Calculated properties

SnGaN<sub>2</sub> (R-3m, rhombohedral), under an applied pressure of 7.5 GPa / DFT (LDA) / density of states within about 0.2 eV of the Fermi energy 0.206 states/eV per atom / mean magnitude of the group velocity on the Fermi surface 8.687 10⁵ m/s
MoZr<sub>2</sub>N<sub>3</sub> (P-3m1, trigonal), -2.4% strain along [0001], no Poisson relaxation / DFT (LDA) / density of states within about 0.2 eV of the Fermi energy 0.498 states/eV per atom
AlIn<sub>2</sub>Sc<sub>2</sub>N<sub>5</sub> (R3m, rhombohedral) / DFT (PBEsol) / mean atomic volume 11.2 A^3/atom
PdPtRb<sub>4</sub>F<sub>12</sub> (R-3m, rhombohedral) / PBE0@PBE / calculated band-gap energy 4.56 eV
MnBPO<sub>5</sub> (P3<sub>1</sub>21, trigonal) / PBE+U / formation enthalpy -2.59 eV per atom
Al<sub>2</sub>BiLaO<sub>6</sub> (P4/nbm, tetragonal) / PBE+D3 (remark: doubtful: it includes the strain energy of another functional's geometry) / formation enthalpy -2.80 eV per atom
wurtzite beryllium oxide / hybrid DFT (HSE06) / calculated smallest valence-to-conduction band gap at the same k-point 9.517 eV; vs experimental value: band gap = 10.6 eV
tin carbide (P6<sub>3</sub>mc, hexagonal), -2.4% axial strain in the [1-100] direction / DFT (PBEsol) / lattice constant a 3.495 Å / cell length c 11.65 Å / crystal density 6.939 g cm⁻³ / average distance from each atom to its closest neighbor 2.155 Å / shortest C nearest-neighbour distance 2.154 Å / d<sub>max</sub> from C to its first coordination shell 2.178 Å
NiCo<sub>5</sub>Fe<sub>4</sub> (P4/mmm, tetragonal) / revTPSS (remark: doubtful: it includes the strain energy of another functional's geometry) / formation enthalpy -0.04 eV per atom
HfSnGe4Si2O16 (Cm) / PET-OMAD-S (machine-learned potential) / mean atomic volume 9.7 A^3/atom
Al<sub>2</sub>NAs (Pm, monoclinic) / DFT (PBEsol) / average distance from the Al site to the atoms in its nearest-neighbour shell 2.070 Å
GeSi3O8 (C2) / DFT (LDA) / lattice constant a 6.948 Å / unit-cell parameter b 6.938 Å / cell length c 6.823 Å / crystal density 2.877 g cm⁻³ / average distance from each atom to its closest neighbor 1.623 Å / lattice parameter β (conventional cell) 90.22 °
manganese(II) oxide (R-3m, rhombohedral) / DFT (PBEsol) / direction-averaged hole mass m<sub>h</sub> (harmonic mean) 0.692 m_e / largest on-site spin moment 4.263 Bohr magnetons; vs experimental value: ordered moment = 4.7 μB (NaCl type, rhombohedrally distorted, for Mn)
gallium telluride, two-dimensional structure, -1% in-plane biaxial strain / DFT (PBEsol) / electron band mass 0.27 m_e
V<sub>2</sub>Ti<sub>2</sub>Si<sub>3</sub>Ge (Pm, monoclinic), +2.4% strain along [100], no Poisson relaxation / rSCAN / density of states within about 0.2 eV of the Fermi energy 0.655 states/eV per atom
Li5NbO5 (C2/m) / HSE06@PBE / calculated smallest valence-to-conduction band gap at the same k-point 5.215 eV
YLuAl2O6 (P-3m1), -2% biaxial strain in the (10-10) plane / MACE-MPA-0 (machine-learned potential) / mean atomic volume 11.5 A^3/atom
CaCdMg<sub>2</sub>S<sub>4</sub> (Cm, monoclinic) / DFT (PBE) / electron band mass 0.25 m_e
SiGe (Pmma, orthorhombic), -2% (010) biaxial strain / GW (G0W0@PBE) (remark: doubtful: the step to a band edge, which was taken from another method's bands, may not hold here) / calculated band-gap energy 0.49 eV; vs experimental value: Si0.5Ge0.5 (alloy, amorphous): optical gap = 1.43 eV (film, hydrogenated a-Si,Ge:H, about 50 at.% Ge, magnetron sputtered, Tauc plot)
α-gallium phosphate (P3<sub>1</sub>21, trigonal), shear strain of +4.5% between the [1-100] and [0001] directions / r2SCANh (remark: doubtful: the step to a band edge, which was taken from another method's bands, may not hold here) / calculated band-gap energy 6.00 eV; vs experimental value: unstrained GaPO4 (P3121): band gap = 7.1 eV
rutile-type zirconia / hybrid DFT (HSE06) / calculated smallest valence-to-conduction band gap at the same k-point 5.187 eV; vs experimental value: ZrO2 (monoclinic, P21/c): smallest direct gap = 5.3 eV (electron energy loss spectroscopy)
AlNi<sub>3</sub>Fe<sub>3</sub>Sb (Amm2, orthorhombic), -0.75% (001) biaxial strain / DFT (PBEsol) / density of states within about 0.2 eV of the Fermi energy 0.782 states/eV per atom / spin polarisation near the Fermi level -28.43 % / largest on-site spin moment 1.986 Bohr magnetons / strain energy E<sub>s</sub> 1.421 meV per atom / ⟨σ<sub>∥</sub>⟩ (tension positive) -2.523 GPa
AlInPAs (Pmm2, orthorhombic) / PBE0@PBE / calculated smallest valence-to-conduction band gap at the same k-point 2.189 eV
SnZrPb<sub>2</sub>O<sub>6</sub> (R3m, rhombohedral), -2.25% strain along [0001], no Poisson relaxation / CHGNet 0.3.0+D3(BJ) (machine-learned potential) / strain energy E<sub>s</sub> 3.968 meV per atom / uniaxial stress (tension positive) -4.095 GPa